Calculated properties

Mg2TaO3 [C2/m]
functional: MACE-MPA-0 (machine-learned potential)
highest zone-center phonon frequency of the computed cell: 600.5 1/cm

Cd6Ni [R-3]
functional: HSE12s
cell volume per atom: 19.5 Å³ per atom

C3H20Cl2N2O5Pt [P-1], under 2 GPa
functional: SCAN+rVV10
cell volume per atom: 7.9 Å³ per atom
experimental value: C3H20Cl2N2O5Pt (P-1) at ambient pressure: volume 9.32 Å³/atom (150 K, diffraction)

GeSe2 [I-42d], +1.6% (001) biaxial strain
functional: GW (G₀W₀@HSE06)
calculated energy gap: 3.35 eV
experimental value: unstrained GeSe2 (P21/c): band gap 2.74 eV (at an unstated temperature)

HfNbMo2S8 [P-6m2]
functional: r²SCAN+D3(BJ)
DOS within ~0.4 eV of E_F: 0.269 states/eV per atom

Ni2N [P42/mnm]
functional: DFT-r2SCAN
R(589 nm): 60.13 %
refractive index at 589 nm: 3.203
absorption index k at 589 nm: 3.804
refractive index at 193 nm: 1.338
absorption index k at 193 nm: 1.188

palladosilicide (Pd2Si), under uniaxial strain of +1.5% in the [11-20] direction, other dimensions fixed
functional: DFT (LDA)
calculated energy gap: 0.00 eV
experimental value: unstrained Pd2Si (P-62m): band gap 0 eV (a metal, no gap)

RbZn4As3 [P4/mmm]
functional: DFT-HSE06
formation enthalpy: -0.39 eV/atom

COSe [R3m], at 1 GPa
functional: HSE06+D3
calculated energy gap: 4.99 eV

PbFI, sheet
functional: HSE03
ionization potential: 7.08 eV

PtCu2 [P-3m1]
functional: DFT-PBEsol
DOS within ~0.2 eV of E_F: 0.358 states/eV per atom
average band velocity magnitude at E_F: 8.250 10⁵ m/s

Ti2Ta5 [R-3m], +1% [11-20] uniaxial strain
functional: EAM (force field)
cell volume per atom: 18.0 Å³ per atom